PET-OMat-S (machine-learned potential) run on L12 NbRh3, (110) biaxial strain, ε = -1.5% finished: softest optical mode frequency at q = 0 (negative if unstable) = 142.8 cm⁻¹
Stillinger-Weber (force field) run on Zn5S2Se2Te (R3m) finished: softest optical mode frequency at q = 0 (negative if unstable) = 46.75 cm⁻¹
PBEsol run on hexagonal NSn (P-62m) finished: softest optical mode frequency at q = 0 (negative if unstable) = 66.35 cm⁻¹
HSE12 run on cubic AgAuInZn (F-43m) finished: softest optical mode frequency at q = 0 (negative if unstable) = 79.01 cm⁻¹
PBEsol run on orthorhombic ordered Mg0.5Cd0.5S (Pmmn) finished: softest optical mode frequency at q = 0 (negative if unstable) = 62.46 cm⁻¹, mean κ_lat (T = 300 K) = 3.784 W/(m K), mean κ_lat of the monoisotopic crystal at room temperature = 3.801 W/(m K)
SevenNet-0 (machine-learned potential) run on tetragonal CoPt8 (I4/mmm), (001) biaxial strain, ε = +1.5% finished: softest optical mode frequency at q = 0 (negative if unstable) = 38.71 cm⁻¹
HISS run on CaMnF6 (R-3) finished: softest optical mode frequency at q = 0 (negative if unstable) = 53.80 cm⁻¹
r²SCAN+D3(BJ) run on hexagonal ordered W0.5Mo0.5S2 (P-6m2) finished: softest optical mode frequency at q = 0 (negative if unstable) = 29.42 cm⁻¹
PET-MAD-S 1.6 (machine-learned potential) run on rhombohedral As3Be4Na (R-3m) finished: softest optical mode frequency at q = 0 (negative if unstable) = 81.82 cm⁻¹
MACE-MPA-0 (machine-learned potential) run on tetragonal ordered Na0.5Li1.5Te (P-4m2) finished: softest optical mode frequency at q = 0 (negative if unstable) = 66.04 cm⁻¹
BLYP+D3(BJ) run on orthorhombic CClF3 (Cmc2_1) finished: softest optical mode frequency at q = 0 (negative if unstable) = -33.13 cm⁻¹
HSE06+D3 run on monoclinic HfS4Te (C2/m) finished: softest optical mode frequency at q = 0 (negative if unstable) = -55.15 cm⁻¹
MACE-MPA-0 (machine-learned potential) run on hexagonal Ag2Cu3Pt (P-6m2) finished: softest optical mode frequency at q = 0 (negative if unstable) = 38.68 cm⁻¹
PET-OMAD-S (machine-learned potential) run on trigonal Al2BGaN4 (P3m1) finished: softest optical mode frequency at q = 0 (negative if unstable) = 125.9 cm⁻¹
GFN1-xTB (tight binding) run on cubic NiSi2 (Fm-3m), +2% uniaxial strain parallel to [110] finished: softest optical mode frequency at q = 0 (negative if unstable) = 154.2 cm⁻¹
r²SCAN+D3(BJ) run on Ti3S3Se2Te (R3), at 1 GPa finished: softest optical mode frequency at q = 0 (negative if unstable) = 105.2 cm⁻¹
r²SCAN+rVV10 run on 3R graphite (C), 2 GPa finished: softest optical mode frequency at q = 0 (negative if unstable) = 874.4 cm⁻¹
HSE06 run on cubic BaSi2, +0.5% uniaxial strain parallel to [001] finished: softest optical mode frequency at q = 0 (negative if unstable) = 56.18 cm⁻¹
PET-OMat-S+D3(BJ) (machine-learned potential) run on orthorhombic ordered Ga0.2In0.8N (Imm2) finished: softest optical mode frequency at q = 0 (negative if unstable) = 78.76 cm⁻¹
r2SCAN run on C40 CrSi2 (P6222), at 15 GPa finished: softest optical mode frequency at q = 0 (negative if unstable) = 217.1 cm⁻¹, mean κ_lat (T = 300 K) = 39.76 W/(m K), κ_L (⊥ c, 300 K) = 36.85 W/(m K), κ_L along the c axis at room temperature = 45.58 W/(m K), mean κ_lat of the monoisotopic crystal at room temperature = 42.77 W/(m K); vs lab value: CrSi2 (P6222) at ambient pressure: thermal conductivity 6.28 W/(m K), thermal conductivity 10.5 W/(m K) (single crystal, in the basal plane, 300 K, less the electrons' part), thermal conductivity 14.5 W/(m K) (single crystal, along c, 300 K, less the electrons' part)
r2SCAN run on tetragonal In6NbSc4Ti (I4/mmm) finished: softest optical mode frequency at q = 0 (negative if unstable) = 70.63 cm⁻¹
PBEsol run on rhombohedral Ga3InO8Zn2 (R-3m) finished: softest optical mode frequency at q = 0 (negative if unstable) = 100.8 cm⁻¹, mean clamped-ion dielectric constant = 4.417, long-wavelength index of refraction (isotropic average) = 2.102
PET-OMat-S (machine-learned potential) run on δ-AuSn (P6_3/mmc) finished: softest optical mode frequency at q = 0 (negative if unstable) = 43.26 cm⁻¹
HSE06 run on SrN6 (Fddd), at 7.5 GPa finished: softest optical mode frequency at q = 0 (negative if unstable) = -53.65 cm⁻¹
r2SCAN run on RbNbCl6 (R-3), at 8 GPa finished: softest optical mode frequency at q = 0 (negative if unstable) = 90.89 cm⁻¹, mean clamped-ion dielectric constant = 4.550, long-wavelength index of refraction (isotropic average) = 2.133, Δn (n_e − n_o) = -0.001
LDA run on 1T-NbSe2 (P-3m1) finished: softest optical mode frequency at q = 0 (negative if unstable) = 154.0 cm⁻¹
r2SCAN run on monoclinic CdCu2GeSe3Te (Cm) finished: softest optical mode frequency at q = 0 (negative if unstable) = 45.90 cm⁻¹
r2SCAN run on cubic CMn3Zn (Pm-3m), (110) biaxial strain, ε = +1.2% finished: softest optical mode frequency at q = 0 (negative if unstable) = 144.7 cm⁻¹
PET-OMat-S (machine-learned potential) run on tetragonal In2NbTi3 (P4/mmm), 10 GPa finished: softest optical mode frequency at q = 0 (negative if unstable) = 95.84 cm⁻¹
PET-OMat-S (machine-learned potential) run on rhombohedral Cd2CuO6Zn3 (R3) finished: softest optical mode frequency at q = 0 (negative if unstable) = 62.50 cm⁻¹
r2SCAN run on orthorhombic Ba2O5Tl2 (Ima2) finished: softest optical mode frequency at q = 0 (negative if unstable) = -280.3 cm⁻¹
r2SCAN run on defect chalcopyrite CdIn2Te4 (I-4), 2 GPa finished: softest optical mode frequency at q = 0 (negative if unstable) = 45.77 cm⁻¹, mean κ_lat (T = 300 K) = 2.732 W/(m K), κ_L (⊥ c, 300 K) = 2.681 W/(m K), κ_L along the c axis at room temperature = 2.835 W/(m K), mean κ_lat of the monoisotopic crystal at room temperature = 2.767 W/(m K); vs lab value: CdIn2Te4 (I-4) at ambient pressure: thermal conductivity 1.2 W/(m K) (300 K)